DFT results

DFT-PBEsol run on rhombohedral Mg3STe3Zn (#160) finished: elastic constant C13 = 28.30 GPa, elastic constant C33 = 75.08 GPa, elastic constant C44 = 12.63 GPa, median energy of the optical transitions = 4.897 eV, Poisson's ratio (Hill average) = 0.340, longitudinal speed of sound in a polycrystal = 4.014 km/s
DFT (LDA) run on Fe3Pt (Pm-3n), spins parallel finished: net moment = 2.05 μB per atom [experimental value: Fe3Pt (Cu3Au (L1_2) type, ordered, Pm-3m): saturation moment per atom 2.2 μB (extrapolated to 0 K, magnetization)]
DFT (LDA) run on tetragonal CoCu3Sc4 (#123), -2.4% biaxial strain parallel to (001) (remark: doubtful) finished: net moment = 0.02 μB per atom
DFT-PBEsol run on trigonal Fe2In3 (#164), +1% biaxial strain parallel to (0001) finished: net moment = 0.87 μB per atom
MACE-MPA-0 (machine-learned potential) run on monoclinic Co2Ir3W (#12), uniaxially strained by -2.25% along [001] finished: energy relative to the unstrained cell = 5.532 meV/atom, uniaxial stress, positive in tension = -5.567 GPa
DFT-PBEsol run on tetragonal LaMoO4 (#141) finished: lowest optical phonon at the zone centre (negative if imaginary) = -260.7 cm⁻¹
DFT-PBEsol run on Co4Ga (I4/m), -3.6% biaxial strain in the (001) plane finished: strain normal to the (001) plane = 4.516 %
MS-B86bl run on cubic Ni4RuTa (#216) finished: volume = 11.9 Å³ per atom
DFT-HSE06 run on orthorhombic AgSbSe (#62) finished: energy of formation = -0.18 eV per atom
r2SCAN+rVV10 run on trigonal Co8MoNb2W (#156) finished: calculated band gap = 0.00 eV
OFR2 run on monoclinic C4NbW2Zr (#10), in the HfZrW2C4 lattice finished: density of states within about 0.2 eV of the Fermi level = 0.369 states/eV per atom
DFT-HSE06 run on trigonal Br6PbSbTl (#149) finished: energy of formation = -0.89 eV per atom
DFT-r2SCAN run on MnGa4 (Im-3m), +1% biaxial strain in the (110) plane (remark: not the ground state) finished: density of states within about 0.2 eV of the Fermi level = 0.286 states/eV per atom, spin polarisation near the Fermi level = 70.05 %, largest spin moment on one atom = 1.178 μB, orbital moment of the most magnetic element = -0.005 μB, energy relative to the unstrained cell = 2.174 meV/atom, mean in-plane stress, positive in tension = 2.032 GPa [experimental value: MnGa4 (Im-3m): ordered moment 0.8 μB (for Mn, at 1.5 K, by neutron powder diffraction, on a polycrystal)]
PET-MAD-S 1.6+D3(BJ) (machine-learned potential) run on monoclinic FOP (#4) finished: volume = 15.1 Å³ per atom
DFT-PBEsol run on rhombohedral BiCl6V (#148), uniaxially strained by -2% along [0001] finished: net moment = 0.25 μB per atom
HSEsol run on Ni7Ga (I4/mmm) finished: net moment = 0.61 μB per atom
rVV10 run on C8H7ClO2Ru (P-1), +1% biaxial strain in the (001) plane (remark: doubtful: the cell isn't fully relaxed) finished: volume = 11.7 Å³ per atom
PET-OMat-S (machine-learned potential) run on NbAu2Co (P4/mmm) (remark: doubtful: it relaxed to a cell whose proportions differ from the given one's by over 8%) finished: elastic constant C44 = 56.19 GPa, Poisson's ratio (Hill average) = 0.437
vdW-DF-cx run on C6H22Br4N2Sn (P-1) finished: hole mass (harmonic mean over directions) = 2.540 m_e
rMS-RPBEl run on orthorhombic Au4GaY (#65) finished: volume = 19.4 Å³ per atom
DFT-r2SCAN run on rhombohedral Ge2MoPdSi2 (#166) finished: density of states within about 0.2 eV of the Fermi level = 0.508 states/eV per atom
rVV10 run on CSe2 (Cmce), at 4 GPa finished: volume = 22.4 Å³ per atom
MACE-MPA-0 (machine-learned potential) run on hexagonal Ag3As2Ca3Sb (#189) finished: energy of formation = -0.76 eV per atom
MACE-MPA-0 (machine-learned potential) run on In4PAsSb2 (Aem2), at 2 GPa finished: volume = 30.6 Å³ per atom